[DFT-r2SCAN] ScZrMn₂Si₂ (P2₁/c): calculated energy band gap = 0.0 eV
[r²SCAN+rVV10] Ge3Sb4 (P21/m): calculated energy band gap = 0.0 eV
[r²SCAN+U] tetragonal CuFe₂O₄ (I4₁/amd): calculated energy band gap = 0.8 eV
[DFT-r2SCAN] MnFeGe₂ (P4/mmm): calculated energy band gap = 0.0 eV
[DFT-HSE06] AgZrNS (Pmmn): calculated energy band gap = 2.3 eV
[DFT-r2SCAN] CsTiF3 (Cmcm): calculated energy band gap = 0.9 eV
[DFT-r2SCAN] Y₂ZnRuO₆ (P2₁): calculated energy band gap = 0.8 eV
[DFT-HSE06] ordered PrB₂O₄I₀.₅Cl₀.₅ (P1) (remark: 4f levels left out): calculated energy band gap = 3.8 eV
[DFT-r2SCAN] SrLaMn₃Pd₉Sb₃P₄ (P-6): calculated energy band gap = 0.0 eV
[DFT-r2SCAN] TiCrB₄ (R-3m): calculated energy band gap = 0.0 eV
[DFT-r2SCAN] Ag₂MgO₂ (R-3m): calculated energy band gap = 0.0 eV
[DFT-HSE06] V₃O₄ (I4₁/amd): calculated energy band gap = 1.4 eV
[r²SCAN+rVV10] AuScGeO₅ (P2₁2₁2₁): calculated energy band gap = 2.5 eV
[DFT-HSE06] monoclinic Cu₂SiS₃: calculated energy band gap = 2.5 eV; vs experiment: band gap = 2.56 eV (powder)
[DFT-HSE06] orthorhombic SrTcO₃: calculated energy band gap = 2.7 eV
[DFT-HSE06] CoRh2Se4 (Fd-3m): calculated energy band gap = 1.2 eV
[r²SCAN+rVV10] InSe (C2/m): calculated energy band gap = 1.7 eV; vs experiment: InSe (phase not stated): band gap = 1.2 eV
[DFT-r2SCAN] Mn₂Ir₃Al₃ (P4/mmm): calculated energy band gap = 0.0 eV
[DFT-r2SCAN] TaRu₃ (Pm-3m): calculated energy band gap = 0.0 eV
[r²SCAN+rVV10] ordered NiSb₀.₅P₀.₅ (P-6m2): calculated energy band gap = 0.0 eV
[DFT-r2SCAN] Ti₂MoAl (Fm-3m): calculated energy band gap = 0.0 eV
[DFT-r2SCAN] Ba3LaCuAs4 (P21/c): calculated energy band gap = 0.0 eV
[DFT-HSE06] B₄CN₄ (P3m1): calculated energy band gap = 2.8 eV
[r²SCAN+rVV10] BiNbO₄ (Cmcm): calculated energy band gap = 2.2 eV; vs experiment: BiNbO4 (phase not stated): band gap = 3.5 eV